Computed values

When CsZnInCl6 (space group P312) is calculated with DFT-LDA (remark: doubtful: it includes the strain energy of another functional's geometry), the formation enthalpy is -1.5 eV atom⁻¹.

When rhombohedral AgNCO (space group No. 148) is calculated with r2SCAN+rVV10, the formation enthalpy is 0.3 eV atom⁻¹.

When hexagonal MoHfN₂ (space group No. 187) is calculated with r2SCAN meta-GGA, the formation enthalpy is -1.0 eV atom⁻¹.

When tetragonal Ni₅HfSc₄ (space group No. 123) is calculated with HSE06 hybrid DFT (remark: doubtful: it includes the strain energy of another functional's geometry), the formation enthalpy is -0.5 eV atom⁻¹.

We ran optB88-vdW on cubic Pd₂Mo₃N (space group No. 213) (remark: doubtful: it includes the strain energy of another functional's geometry) and found that its formation enthalpy is -0.3 eV atom⁻¹.

We ran DFT (PBEsol) on monoclinic In₂AgMnSeS₃ (space group No. 8) and found that its formation enthalpy is -0.4 eV atom⁻¹.

When tetragonal Ni₁₂W₂Re (space group No. 87) is calculated with MACE-MPA-0 (machine-learned potential), the formation enthalpy is -0.1 eV atom⁻¹.

When orthorhombic Pd₃K₂Te₄ (space group No. 69) is calculated with HSE06 hybrid DFT, the formation enthalpy is -0.8 eV atom⁻¹.

When NiB (space group Cmcm) is calculated with r2SCAN meta-GGA, the formation enthalpy is -0.2 eV atom⁻¹. In the lab, it shows a formation enthalpy of -46 kJ/mol (quoted from thermochemical reference data).

We ran DFT (PBEsol) on Rb2NbF2Br4 (space group C2/m) and found that its formation enthalpy is -2.0 eV atom⁻¹.

When TiTe5 (space group Cmcm) is calculated with PET-OMat-S (machine-learned potential) (remark: doubtful: it includes the strain energy of another functional's geometry), the formation enthalpy is -0.4 eV atom⁻¹.

We ran OFR2 on Mg2YCu9 (space group R-3m) and found that its formation enthalpy is -0.2 eV atom⁻¹.

When orthorhombic SnPb₄Se₂Te₃ (space group No. 44) is calculated with MACE-MPA-0 (machine-learned potential), the formation enthalpy is -0.4 eV atom⁻¹.

When tetragonal AgPdZr (space group No. 107) is calculated with r2SCAN+SOC (remark: doubtful: it includes the strain energy of another functional's geometry), the formation enthalpy is -0.5 eV atom⁻¹.

When cubic cadmium polonide (CdPo) (space group No. 216) is calculated with r2SCAN meta-GGA, the formation enthalpy is -0.4 eV atom⁻¹.

When trigonal PbSn₂Pd₉ (space group No. 164) is calculated with DFT (PBEsol), the formation enthalpy is -0.5 eV atom⁻¹.